We ran HSE12 on VZnCd2In3 (C2/m) and found that its computed E<sub>gap</sub> is 0.00 eV.
Experiment gives PdLa (Cmcm) a formation enthalpy of -0.79 eV/atom (298 K, high temperature calorimetry). We ran rev-vdW-DF2 on PdLa (#194) and found that its enthalpy of formation is -0.73 eV atom⁻¹.
When C<sub>18</sub>H<sub>15</sub>ClF<sub>3</sub>NO (#1) is calculated with r2SCAN+rVV10 (remark: doubtful), the m<sub>h</sub>* (harmonic average over directions) is 5.116 m_0.
Experiment gives YSb (Fm-3m) a volume of 29.28 Å³/atom (diffraction). When rock-salt yttrium monoantimonide (#225) is calculated with DFT (r2SCAN), the volume per atom is 30.0 A^3/atom.
We ran DFT (r2SCAN) on MnRhNiIn (Pmmm) and found that its lowest q = 0 optical phonon frequency ν<sub>opt</sub> (minus sign if imaginary) is 111.7 1/cm.
When carbon bisulfide (CS<sub>2</sub>) (#136) (at 0.5 gigapascals) is calculated with r2SCAN+rVV10 (remark: doubtful), the m<sub>h</sub>* (harmonic average over directions) is 0.983 m_0.
In experiments on SiO2 (P42/mnm), the highest zone-centre phonon is 966.2 cm⁻¹ (Raman). When silicon(IV) oxide (SiO<sub>2</sub>) (#180) is calculated with DFT (r2SCAN) (remark: without LO-TO splitting), the ω<sub>max</sub>(Γ) is 1206 1/cm.
We ran hybrid DFT (HSE06) on PtHfSr<sub>2</sub>O<sub>6</sub> (#225) and found that its computed E<sub>gap</sub> is 3.73 eV.